DFT results

According to r2SCAN, GaSm3O6 (space group #36) has a lattice thermal conductivity along a at 300 K by the Boltzmann equation in r2SCAN of 4.90 W/(m K), a lattice thermal conductivity along b at 300 K by the Boltzmann equation in r2SCAN of 4.21 W/(m K), a lattice thermal conductivity along c at 300 K by the Boltzmann equation in r2SCAN of 6.23 W/(m K), a free path beyond which half of the heat is carried at 300 K by the Boltzmann equation in r2SCAN of 66.4 nm, a mean lattice thermal conductivity with one isotope of each element at 300 K by the Boltzmann equation in r2SCAN of 5.16 W/(m K) and a share of the heat-carrying phonons' scattering that is by four-phonon collisions at 300 K by the Boltzmann equation in r2SCAN of 5.2 %. At the Boltzmann equation in r2SCAN level, ordered Mg0.5Cd0.5Se0.5S0.5 (space group #156) shows a share of the lattice thermal conductivity that is tunnelling between modes at 300 K by the Boltzmann equation in r2SCAN of 0.70 %, a ratio of the best direction's lattice thermal conductivity to the worst's at 300 K by the Boltzmann equation in r2SCAN of 1.42, a lattice thermal conductivity in its worst direction at 300 K by the Boltzmann equation in r2SCAN of 7.53 W/(m K), a mean width of the phonons, as a share of their frequency, at 300 K by the Boltzmann equation in r2SCAN of 1.31 % and a mean lattice thermal conductivity at 300 K by the Boltzmann equation in r2SCAN of 9.64 W/(m K). According to Boltzmann equation in PET-MAD, on a structure that the potential relaxed and DFT didn't, wurtzite-derived Mg2PN3 (temperature: 300) has a mean lattice thermal conductivity at 300 K by the Boltzmann equation in a learned potential of 24.27 W/(m K), a lattice thermal conductivity in its best direction at 300 K by the Boltzmann equation in a learned potential of 30.01 W/(m K), a lattice thermal conductivity in its worst direction at 300 K by the Boltzmann equation in a learned potential of 18.61 W/(m K), a ratio of the best direction's lattice thermal conductivity to the worst's at 300 K by the Boltzmann equation in a learned potential of 1.61, a mean lattice thermal conductivity with one isotope of each element at 300 K by the Boltzmann equation in a learned potential of 24.88 W/(m K) and a mean width of the phonons, as a share of their frequency, at 300 K by the Boltzmann equation in a learned potential of 0.98 %. At the HSE06 level, ULu2O6 (space group #71) (temperature: 300) shows a lattice thermal conductivity in its best direction at 300 K by the Boltzmann equation in HSE06 of 6.99 W/(m K), a mean lattice thermal conductivity with one isotope of each element at 300 K by the Boltzmann equation in HSE06 of 6.58 W/(m K), a share of the heat-carrying phonons' scattering that is by four-phonon collisions at 300 K by the Boltzmann equation in HSE06 of 7.0 %, a free path beyond which half of the heat is carried at 300 K by the Boltzmann equation in HSE06 of 15.4 nm, a lattice thermal conductivity along a at 300 K by the Boltzmann equation in HSE06 of 6.23 W/(m K) and a lattice thermal conductivity along b at 300 K by the Boltzmann equation in HSE06 of 6.99 W/(m K). According to Meep, on r2SCAN with the gap of HSE06, orthorhombic GeS2 (space group Fdd2) has an efficiency of a flat lens's zone at 633 nm of 48.5 %. Experiment gives Zn2Mg (P63/mmc) a formation enthalpy of -32.7 kJ/mol (298 K, tin solution calorimetry). According to r2SCAN, Zn2Mg (space group #141) has a formation energy of -0.03 eV/atom. According to r2SCAN, with independent particles, MnB4 (space group Pnnm) has a film's extinction coefficient k at 365 nm of 2.22 and a film's refractive index n at 365 nm of 3.47. According to HSE06, TaMgLaCaO6 (space group #4) has a net magnetic moment of 0.00 μB/atom.